First-principles data

| compound | space group | functional | mean atomic volume [Å^3/atom] | measured |
|---|---|---|---|---|
| intermetallic YTa2Ga4 | I4/mmm, #139 | r2SCAN meta-GGA | 17.8 | - |
| Al5O6(BO3) | Cmc21, #36 | HSE06 hybrid DFT | 10.9 | volume 10.91 Å³/atom (diffraction) |
| cesium erbium sulfide (CsErS2) | R-3m, #166 | r2SCAN+rVV10 | 28.0 | - |
| V2P3O10 | P21/m, #11 | r2SCANh | 11.5 | - |
| tin telluride (Sn2Te3) | Pnma, #62 | HSE06+D3 | 29.7 | - |
| NaSmS2 | R-3m | HSEsol | 23.1 | - |
| silver cadmium fluoride (AgCdF3) | R3c, #161 | r2SCAN+rVV10 | 14.5 | - |
| SmMoO4F | P21/c, #14 | HSE06 hybrid DFT | 14.8 | - |
| calcium palladium phosphide (CaPd4P2) | P42/mnm, #136 | r2SCAN meta-GGA | 16.0 | - |
| lanthanum magnesium nickel oxide (La2MgNiO6) | R-3, #148 | r2SCAN+U | 11.4 | - |
| rubidium rhodium arsenide (RbRh2As2) | I4/mmm, #139 | r2SCAN meta-GGA | 22.6 | - |
| kravtsovite (PdAg2S) | - | r2SCAN meta-GGA | 17.4 | - |
| intermetallic Sc2Ni2Tl | P4/mbm, #127 | r2SCAN meta-GGA | 17.1 | - |
| Fe3Ni2 | P4/mmm | r2SCAN meta-GGA | 11.3 | - |
| Ti3C2As | P63/mmc, #194 | r2SCAN meta-GGA | 12.2 | - |
| CaCo3V4O12 | Im-3 | r2SCAN meta-GGA | 9.8 | - |
| TlCuThSe3 | Cmcm | r2SCAN meta-GGA | 27.8 | volume 26.79 Å³/atom (100 K, diffraction) |
| C11b molybdenum disilicide | - | r2SCAN meta-GGA | 13.4 | volume 13.42 Å³/atom (diffraction) |
| magnesium aluminum telluride (MgAl2Te4) | I-4, #82 | r2SCAN+rVV10 | 32.3 | - |
| cesium selenide (Cs2Se5) | P212121, #19 | r2SCAN+rVV10 | 34.7 | - |
| monoclinic rubidium tantalate | C2/m, #12 | r2SCAN meta-GGA | 16.7 | volume 16.53 Å³/atom (diffraction) |
| yttrium ruthenium germanide (Y2RuGe2) | C2/m, #12 | r2SCAN meta-GGA | 20.6 | - |
| copper magnesium indium selenide (CuMg2InSe4) | Cm, #8 | r2SCAN meta-GGA | 25.5 | - |
| beryllium vanadium sulfide (BeVS3) | Cmc21, #36 | r2SCAN meta-GGA | 23.2 | - |